Computed values

GGA-PBE run on Pt3Zn3Sn2 (space group Pm), +1.6% [010] uniaxial strain finished: a-axis lattice constant = 5.610 Å, length of lattice vector b = 4.083 Å, unit-cell edge length c = 7.054 Å, density = 11.14 g/cc, average nearest-neighbour interatomic distance = 2.592 Å, d_min(Sn–first shell) = 2.624 Å
r²SCAN run on CoNiSi4 (space group R-3m), biaxially strained by +1% in the (0001) plane finished: a-axis lattice constant = 3.805 Å, unit-cell edge length c = 18.39 Å, density = 4.969 g/cc, average nearest-neighbour interatomic distance = 2.296 Å, d_min(Ni–first shell) = 2.335 Å, d_max from Ni to its first coordination shell = 2.343 Å
GGA-PBE run on sulvanite Cu3VS4 (space group P-43m) finished: a-axis lattice constant = 5.433 Å, density = 3.830 g/cc, average nearest-neighbour interatomic distance = 2.252 Å [measured: a = 5.391 Å (sulvanite, X-ray diffraction), density = 4 g/cm³ (sulvanite, specific gravity)]
PBE+D3(BJ) run on α-BeCl2 (space group Ibam) (remark: doubtful) finished: a-axis lattice constant = 5.202 Å, length of lattice vector b = 9.826 Å [measured: a = 5.285, b = 9.807, c = 5.227 Å (diffraction, on the paper's own axes)]
PBE+D3(BJ) run on SbGaSe2Te (space group Cm), biaxially strained by -1% in the (100) plane finished: a-axis lattice constant = 19.11 Å, length of lattice vector b = 3.894 Å, unit-cell edge length c = 6.844 Å, density = 6.261 g/cc, average nearest-neighbour interatomic distance = 2.737 Å, d_min(Se–first shell) = 2.572 Å
GGA-PBE run on SnWS4 (space group Imma) finished: a-axis lattice constant = 6.776 Å, length of lattice vector b = 7.777 Å, unit-cell edge length c = 10.84 Å, density = 5.009 g/cc, average nearest-neighbour interatomic distance = 2.447 Å, d_min(S–first shell) = 2.378 Å
GGA-PBEsol run on HfZr2TiO8 (space group P-42m), at 7.5 GPa finished: a-axis lattice constant = 4.987 Å, unit-cell edge length c = 4.998 Å, density = 7.172 g/cc, average nearest-neighbour interatomic distance = 1.979 Å, d_min(Zr–first shell) = 2.066 Å, d_max from Zr to its first coordination shell = 2.292 Å
rev-vdW-DF2 run on PbSi4C2Ge3 (space group R3m), biaxially strained by +2.4% in the (0001) plane finished: a-axis lattice constant = 3.387 Å, unit-cell edge length c = 55.17 Å, density = 5.104 g/cc, average nearest-neighbour interatomic distance = 2.182 Å, d_min(Pb–first shell) = 2.548 Å, d_max from Pb to its first coordination shell = 2.548 Å
GGA-PBE run on tetragonal Mo2N, biaxially strained by -1% in the (110) plane finished: a-axis lattice constant = 4.249 Å, unit-cell edge length c = 7.936 Å, density = 9.547 g/cc, average nearest-neighbour interatomic distance = 2.081 Å, d_min(Mo–first shell) = 2.081 Å, d_max from Mo to its first coordination shell = 2.127 Å [measured: unstrained Mo2N (tetragonal, I41/amd): a = 4.21, c = 8.06 Å; unstrained Mo2N (β, tetragonal, I41/amd): density = 9.3 g/cm³]
GGA-PBEsol run on Zr2GeO3 (space group P-6m2) finished: a-axis lattice constant = 3.070 Å, unit-cell edge length c = 9.735 Å, density = 6.335 g/cc, average nearest-neighbour interatomic distance = 2.279 Å
GGA-PBE run on SrPbP (space group P-6m2) finished: a-axis lattice constant = 4.882 Å, unit-cell edge length c = 4.347 Å, density = 6.028 g/cc, average nearest-neighbour interatomic distance = 3.066 Å
rev-vdW-DF2 run on PbZnS2 (space group R3m) finished: a-axis lattice constant = 3.921 Å, unit-cell edge length c = 23.65 Å, density = 5.326 g/cc, average nearest-neighbour interatomic distance = 2.470 Å
GGA-PBEsol run on NiCuIn3 (space group P3m1), -0.5% [1-100] uniaxial strain finished: a-axis lattice constant = 4.422 Å, unit-cell edge length c = 5.275 Å, density = 8.642 g/cc, average nearest-neighbour interatomic distance = 2.625 Å, d_min(Cu–first shell) = 2.630 Å, d_max from Cu to its first coordination shell = 2.965 Å
GGA-PBE run on Sc2CoGa8 (space group P4/mmm) finished: a-axis lattice constant = 4.135 Å, unit-cell edge length c = 10.80 Å
GGA-PBE run on WPdSi (space group Pnma), +2% biaxial strain in the (001) plane finished: a-axis lattice constant = 6.650 Å, length of lattice vector b = 3.712 Å, unit-cell edge length c = 7.319 Å, density = 11.70 g/cc, average nearest-neighbour interatomic distance = 2.433 Å, d_min(W–first shell) = 2.601 Å
GGA-PBEsol run on Zn2BiNbN4 (space group Pm), biaxially strained by -0.75% in the (010) plane finished: a-axis lattice constant = 5.290 Å, length of lattice vector b = 3.196 Å, unit-cell edge length c = 6.142 Å, density = 7.816 g/cc, average nearest-neighbour interatomic distance = 1.997 Å, d_min(N–first shell) = 1.817 Å
GGA-PBE run on ordered Hg0.5Zn0.5S (space group R3m), biaxially strained by +3% in the (0001) plane finished: a-axis lattice constant = 4.149 Å, unit-cell edge length c = 19.58 Å, density = 5.633 g/cc, average nearest-neighbour interatomic distance = 2.437 Å, d_min(Zn–first shell) = 2.345 Å, d_max from Zn to its first coordination shell = 2.481 Å
GGA-PBE run on W3MoO12 (space group P4), +1.5% biaxial strain in the (001) plane finished: a-axis lattice constant = 5.371 Å, density = 6.010 g/cc, average nearest-neighbour interatomic distance = 1.830 Å, d_min(Mo–first shell) = 1.727 Å, d_max from Mo to its first coordination shell = 1.916 Å
GGA-PBE run on ordered Ge0.4Si0.6C (space group P3m1), biaxially strained by -3% in the (0001) plane finished: a-axis lattice constant = 3.064 Å, unit-cell edge length c = 13.03 Å, density = 4.542 g/cc, average nearest-neighbour interatomic distance = 1.889 Å, d_min(Ge–first shell) = 1.912 Å, d_max from Ge to its first coordination shell = 2.000 Å
PBE+U run on LiEuGa (space group P63mc) finished: a-axis lattice constant = 9.652 Å, unit-cell edge length c = 7.481 Å
GGA-PBEsol run on Ga2Al2B3As7 (space group I-4m2), at p = 2.5 GPa finished: a-axis lattice constant = 3.664 Å, unit-cell edge length c = 37.78 Å, density = 4.912 g/cc, average nearest-neighbour interatomic distance = 2.229 Å, d_min(Al–first shell) = 2.376 Å, d_max from Al to its first coordination shell = 2.396 Å
GGA-PBE run on TiFe (space group Pm-3m), at p = 4 GPa finished: a-axis lattice constant = 2.934 Å, density = 6.817 g/cc, average nearest-neighbour interatomic distance = 2.541 Å, d_min(Ti–first shell) = 2.541 Å, d_max from Ti to its first coordination shell = 2.541 Å, volume change = -1.995 % [measured: TiFe (Pm-3m) at ambient pressure: density = 6.5 g/cm³ (298 K, as-cast); TiFe (bcc, Pm-3m) at ambient pressure: a = 2.976 Å]
GGA-PBE run on Sr3CrN3 (space group P63/m), +2% [1-100] uniaxial strain finished: a-axis lattice constant = 7.940 Å, unit-cell edge length c = 5.209 Å, density = 4.209 g/cc, average nearest-neighbour interatomic distance = 2.127 Å, d_min(Cr–first shell) = 1.724 Å, d_max from Cr to its first coordination shell = 1.728 Å [measured: unstrained Sr3CrN3 (P63/m): a = 7.724, c = 5.249 Å (single crystal, single-crystal X-ray diffraction)]
PBE+U run on Li10CoSn3O12 (space group C2) finished: a-axis lattice constant = 10.36 Å, length of lattice vector b = 9.348 Å, unit-cell edge length c = 5.388 Å, β (conventional cell) = 100.3 deg
GGA-PBEsol run on CaLaSn6 (space group P4/mmm), biaxially strained by -1% in the (110) plane finished: a-axis lattice constant = 4.708 Å, unit-cell edge length c = 9.300 Å, density = 7.180 g/cc, average nearest-neighbour interatomic distance = 3.283 Å, d_min(Ca–first shell) = 3.277 Å, d_max from Ca to its first coordination shell = 3.357 Å
GGA-PBEsol run on CoNi4Cu5 (space group P-6m2) finished: a-axis lattice constant = 2.466 Å, unit-cell edge length c = 20.55 Å, density = 9.384 g/cc, average nearest-neighbour interatomic distance = 2.466 Å, d_min(Cu–first shell) = 2.466 Å, d_max from Cu to its first coordination shell = 2.517 Å
GGA-PBEsol run on NbV2MoO6 (space group R3) (remark: doubtful) finished: a-axis lattice constant = 4.837 Å, unit-cell edge length c = 15.24 Å, density = 6.239 g/cc, average nearest-neighbour interatomic distance = 2.005 Å
rev-vdW-DF2 run on ordered W0.5Mo0.5SeTe (space group P3m1) finished: a-axis lattice constant = 3.418 Å, unit-cell edge length c = 27.13 Å, density = 8.381 g/cc, average nearest-neighbour interatomic distance = 2.613 Å
GGA-PBEsol run on L12 PdCu3 (space group Pm-3m) finished: a-axis lattice constant = 3.656 Å, density = 10.09 g/cc, average nearest-neighbour interatomic distance = 2.585 Å, d_min(Pd–first shell) = 2.585 Å, d_max from Pd to its first coordination shell = 2.585 Å [measured: a = 3.722 Å (L1_2)]
GGA-PBE run on Ta2W3N5 (space group P-6m2), biaxially strained by +1.6% in the (0001) plane finished: a-axis lattice constant = 2.955 Å, unit-cell edge length c = 14.34 Å, density = 15.07 g/cc, average nearest-neighbour interatomic distance = 2.219 Å, d_min(Ta–first shell) = 2.231 Å, d_max from Ta to its first coordination shell = 2.239 Å
GGA-PBE run on CaMgPt6O8 (space group Pm-3) finished: a-axis lattice constant = 5.820 Å, density = 11.48 g/cc, average nearest-neighbour interatomic distance = 2.119 Å, d_min(Ca–first shell) = 2.645 Å, d_max from Ca to its first coordination shell = 2.645 Å
r²SCAN+D3(BJ) run on Mg3H4O5 (space group P-3m1), +1% [1-100] uniaxial strain finished: a-axis lattice constant = 3.083 Å, unit-cell edge length c = 11.82 Å, density = 2.696 g/cc, average nearest-neighbour interatomic distance = 1.333 Å, d_min(Mg–first shell) = 2.056 Å, d_max from Mg to its first coordination shell = 2.159 Å